When SnIn2Au2Sb (No. 160) is calculated with r2SCAN, the bulk elastic modulus is 73 GPa. We ran PBEsol on HfTlAg3S4 (No. 215) and found that its total (electronic + ionic) dielectric constant is 8.3. In the lab, unstrained Ti9O17 (P-1) shows a volume of 10.53 Å³/atom (diffraction). We ran HSE06 on Magnéli phase Ti9O17 (-2% biaxial strain in the (010) plane) (remark: doubtful: the cell isn't fully relaxed) and found that its volume is 10.2 Å³/atom. When Pt8V (No. 139) is calculated with TASK, the reflectivity R(λ = 589 nm) is 76.05 %, the refractive index n (λ = 589 nm) is 2.614, the extinction coefficient k at 589 nm is 5.531, the refractive index n (λ = 193 nm) is 1.185 and the extinction coefficient k at 193 nm is 1.667.